Simulation summary

r²SCANh run on BaAg₂Te₂ [P3̄m1] finished: calculated E_g = 1.93 eV
HSE run on InAl2P2As [I-4m2], -4.5% biaxial strain in the (110) plane finished: calculated E_g = 1.77 eV
revPBE0 run on titanium orthosilicate (TiSiO₄) [Cmmm] finished: calculated E_g = 3.45 eV
DD-RSH-CAM run on YLuV₂O₈ [I4̄] finished: calculated E_g = 5.49 eV
M05 run on CsSrTlI₆ [P312] finished: calculated E_g = 2.90 eV
HSE run on LaLuZrGa₂ [I4̄m2], at 4 GPa finished: calculated E_g = 0.00 eV
r²SCAN run on ordered Ag₂ZrSe₁.₅S₁.₅ [Cm] finished: calculated E_g = 0.92 eV
HSE run on CrFeIr₂ [I4̄m2] finished: calculated E_g = 0.00 eV
PBEsol+D3 run on rock-salt sodium fluoride [Fm3̄m], -1.5% biaxial strain in the (111) plane finished: calculated E_g = 6.35 eV [observed: unstrained NaF (Fm-3m): band gap = 11.5 eV]
HSE12s run on TiAl₅ [C2/m] finished: calculated E_g = 0.00 eV
HSE run on BeZnSeTe [Pmm2], +3.6% uniaxial strain along [001] (remark: doubtful: the step to a band edge, which was taken from another method's bands, may not hold here) finished: calculated E_g = 2.29 eV
HISS+SOC run on Ti₄AlSiC₂ [P6̄m2] finished: calculated E_g = 0.00 eV